Computed values

| Compound | Symmetry | System | Theory | Remark | Result | observed |
|---|---|---|---|---|---|---|
| monoclinic MgCu₂SiSeTe₃ | Cm | - | r2SCAN | - | lowest optical phonon at the zone centre (negative if imaginary) 52.84 cm⁻¹ | - |
| PbZnSn2Sb4 | I-4 | at 4.5 GPa | GAM | - | computed band gap 0.00 eV | - |
| triclinic AlSnRbF₆ | P1 | - | PBEsol | - | bulk modulus 21 GPa | - |
| tetragonal YLa₂Al | P4/mmm | keeping the MgLa₂Y lattice | HSEsol | - | density of states within about 0.2 eV of the Fermi level 1.290 states/eV per atom; mean Fermi velocity 3.150 10⁵ m/s | - |
| CuAl2-type Ta2Ni | I4/mcm | -1.5% biaxial strain in the (001) plane | EAM (force field) | - | lowest optical phonon at the zone centre (negative if imaginary) 69.87 cm⁻¹ | - |
| InAlSe3 | Cc | - | r2SCAN | doubtful | hole mass (harmonic mean over directions) 0.514 m_e | - |
| cubic antiperovskite Ca₃GeO | - | pressure: 8 GPa | BLYP | - | lowest optical phonon at the zone centre (negative if imaginary) 117.4 cm⁻¹ | - |
| Pb5SSe2Te2 | R3m | - | LDA | - | volume 28.4 Å³ per atom | - |
| rhombohedral ZrSnCl₆ | R-3 | - | SOGGA | - | shear modulus (Hill average) 10.00 GPa; Young's modulus (Hill average) 24.66 GPa; elastic constant C11 27.05 GPa; elastic constant C12 4.72 GPa; elastic constant C13 11.76 GPa | - |
| ZrGeO4 | Cmmm | +3% biaxial strain in the (001) plane, other dimensions held | PBEsol | doubtful | static dielectric constant 32.9 | - |
| cubic SnAl₃ | Pm-3m | - | vdW-DF2 | - | volume 22.4 Å³ per atom | - |
| tetragonal GaTi₄Si | I422 | - | HSE06 | - | density of states within about 0.2 eV of the Fermi level 0.459 states/eV per atom; shear modulus (Hill average) 99.46 GPa; Young's modulus (Hill average) 242.5 GPa; elastic constant C11 241.7 GPa; elastic constant C12 106.0 GPa; elastic constant C13 73.95 GPa | - |
| WCo3Cu2 | P4/mmm | - | PET-OMat-S (machine-learned potential) | - | highest zone-centre vibration of the computed cell 263.2 cm⁻¹ | - |
| rhombohedral Cd₄SnSe₂Te₃ | R3m | - | r2SCAN | without LO-TO splitting | highest zone-center phonon frequency 154 cm⁻¹ | - |
| Ta2NbV3Mn6 | Cmmm | +1% biaxial strain in the (010) plane | HSE06 | - | volume 13.0 Å³ per atom | - |
| cubic CuLiTe | F-43m | - | mBJ | - | computed band gap 1.89 eV | - |
| CaAs2 | P21/m | - | PBEsol | - | volume 22.0 Å³ per atom | - |
| monoclinic CaHOAt | C2/m | - | PET-MAD-S 1.6 (machine-learned potential) | - | volume 22.8 Å³ per atom | - |
| triclinic ordered RuAl₀.₇₅In₂.₂₅ | P1 | (001) in-plane biaxial strain of -1.2% | r2SCAN+D3(BJ)-ATM | - | energy relative to the unstrained cell 3.298 meV/atom; mean in-plane stress, positive in tension -2.192 GPa | - |
| monoclinic RhBiBr₆ | C2 | - | PET-MAD-S 1.6+D3(BJ) (machine-learned potential) | - | volume 30.6 Å³ per atom | - |
| MgZn2O3 | Imm2 | - | PBEsol | - | lowest optical phonon at the zone centre (negative if imaginary) 114.9 cm⁻¹; mean lattice thermal conductivity at 300 K 31.68 W/(m K); mean lattice thermal conductivity at 300 K with a single isotope of each element 34.15 W/(m K) | - |
| Ba2SnMnO6 | Fm-3m | - | PBEsol | not the ground state | net magnetic moment 0.30 μB per atom | - |
| Ti2NbSn | Cmcm | - | PET-OMat-S (machine-learned potential) | - | shear modulus (Hill average) 55.38 GPa; Young's modulus (Hill average) 144.4 GPa; Poisson's ratio (Hill average) 0.304; longitudinal speed of sound in a polycrystal 5.295 km/s; transverse speed of sound in a polycrystal 2.808 km/s; elastic Debye temperature 355.4 K | - |
| trigonal ordered HgSe₀.₅Te₀.₅ | P3m1 | [1-100] axis strained by +2.25%, remaining dimensions unchanged | PBEsol | - | computed band gap 0.00 eV | - |
| tetragonal silver gallium ditelluride | P-4m2 | - | PBEsol | - | volume 29.9 Å³ per atom | AgGaTe2 (I-42d): volume 29.51 Å³/atom (diffraction) |
| trigonal Sn₃TeSe₅ | P3m1 | - | rVV10 | - | formation energy -0.25 eV per atom | - |
| MAX-phase GaV₂C | - | +2.4% [11-20] uniaxial strain | HSE06 | - | computed band gap 0.00 eV | - |
| trigonal SnNaAs | P3m1 | - | PET-MAD-S 1.6 (machine-learned potential) | - | formation energy -0.40 eV per atom | - |
| orthorhombic Cu₂GeS₂Se | Imm2 | - | HSE06 | doubtful | computed band gap 0.75 eV | - |
| tetragonal InK₃Br₄ | I4/mmm | (001) in-plane biaxial strain of +1.2% | optB86b-vdW | - | computed band gap 2.53 eV | - |
| rhombohedral ZrCaP₂ | R-3m | - | PET-OMAD-S (machine-learned potential) | - | formation energy -1.33 eV per atom | - |
| tetragonal In₂AgPSe₂ | I-4m2 | - | LDA | - | formation energy -0.26 eV per atom | - |